First-principles data

PBEsol predicts that the nickel germanide Ni2Ge (space group #194) (+0.5% equibiaxial strain in (11-20)) has a volume of 11 Å³/atom.

PET-OMat-S (machine-learned potential) gives TiRhAu (space group C2/c) a shear modulus (Hill average) of 41.28 GPa, a Young's modulus (Hill average) of 114.7 GPa, a Poisson's ratio (Hill average) of 0.389, a longitudinal speed of sound in a polycrystal of 4.319 km/s, a transverse speed of sound in a polycrystal of 1.843 km/s and an elastic Debye temperature of 246.9 K.

PBEsol predicts that the lanthanum copper arsenide LaCuAs2 (space group #166) has a density of states within about 0.2 eV of the Fermi level of 0.502 states/eV per atom, an elastic constant C11 of 116.9 GPa, an elastic constant C12 of 102.4 GPa, an elastic constant C13 of 43.96 GPa, an elastic constant C33 of 159.8 GPa and an elastic constant C44 of -2.02 GPa.

MS1 predicts that La3CAs (space group #221) has a density of states within about 0.2 eV of the Fermi level of 0.689 states/eV per atom.

PBEsol gives the calcium lead titanium oxide CaPbTi2O6 (space group #25) (remark: doubtful: two programs disagree under PBEsol) a Poisson's ratio (Hill average) of 0.268 and a longitudinal speed of sound in a polycrystal of 4.646 km/s.

vdW-DF2 predicts that the Sc-Hf-Nb-Co compound Sc4HfNbCo6 (space group #139) has a density of states within about 0.4 eV of the Fermi level of 0.733 states/eV per atom, a spin polarisation near the Fermi level of 16.85 % and a largest spin moment on one atom of 0.745 μB.

SevenNet-l3i5 (machine-learned potential) gives the W-Cu-Al compound WCuAl (space group #151) a volume of 14 Å³/atom.

In the lab, unstrained GaN (P63mc) shows a volume of 11.52 Å³/atom (diffraction). PBEsol gives α-GaN (-2.4% uniaxial deformation along [1-100]) a volume of 11 Å³/atom.

Measurements on unstrained BN (cubic, F-43m) find a thermal conductivity of 6 W/(cm K), or 600 W/(m K) (polycrystal). Measurements on unstrained BN (h-BN, P63/mmc) find a thermal conductivity of 602 W/(m K) (in the basal plane, 298 K, trilayer, uncertainty 247). r²SCAN+rVV10 gives r-BN (space group R3m) (+1% uniaxial strain along [11-20]) a lowest optical phonon at the zone centre (negative if imaginary) of 763.3 cm⁻¹, a mean lattice thermal conductivity at 300 K of 316.8 W/(m K), a lattice thermal conductivity across the c axis at 300 K of 469.2 W/(m K) and a mean lattice thermal conductivity at 300 K with a single isotope of each element of 376.3 W/(m K).

r²SCAN+rVV10 predicts that SrCaTi2F10 (space group C2) has a largest spin moment on one atom of 0.753 μB and an energy of mixing from CaTiF5 and SrTiF5 in the C2/c structure of 1.783 meV/atom.

PET-OMat-S+D3(BJ) (machine-learned potential) gives Lu2IClBr4 (space group #1) a lowest optical phonon at the zone centre (negative if imaginary) of 40.51 cm⁻¹.

PET-OMAD-S (machine-learned potential) gives Ge3Si5 (space group #160) (+0.8% uniaxial deformation along [0001]) a lowest optical phonon at the zone centre (negative if imaginary) of 55.45 cm⁻¹.